r2SCAN+rVV10 gives NiZrTe2 in Cmce a volume per atom of 24.7 Å³ per atom.
DFT-r2SCAN predicts that AgAlCaF6 in P-31c, trigonal has a volume per atom of 13.9 Å³ per atom.
r2SCAN+rVV10 gives Cs2Ca3Br8 in C2/m a volume per atom of 40.1 Å³ per atom.
r2SCAN+rVV10 predicts that CuInTe3Zr in Pnma, orthorhombic has a volume per atom of 28.0 Å³ per atom.
DFT-r2SCAN predicts that MgO6Pt3 in Cmmm, orthorhombic has a volume per atom of 11.2 Å³ per atom.
r2SCAN+rVV10 predicts that Br5K2La in Pnma, orthorhombic has a volume per atom of 31.9 Å³ per atom.
r2SCAN+rVV10 predicts that Ra5SrSe6 in C2/m has a volume per atom of 37.9 Å³ per atom.
DFT-r2SCAN predicts that Th6Mn23-type Yb6Fe23 in Fm-3m has a volume per atom of 15.0 Å³ per atom. In experiments on it, the volume is 14.71 Å³/atom (diffraction).
r2SCAN+U gives Mn2Nb2O7 in C2/m, monoclinic a volume per atom of 14.2 Å³ per atom.
DFT-r2SCAN predicts that Al3HfNi4 in R-3m, rhombohedral has a volume per atom of 12.8 Å³ per atom.
DFT-r2SCAN predicts that InPt2Sb in Pbcm, orthorhombic has a volume per atom of 20.4 Å³ per atom.
DFT-r2SCAN predicts that In2Mg15Sr2 in R-3m, rhombohedral has a volume per atom of 25.4 Å³ per atom.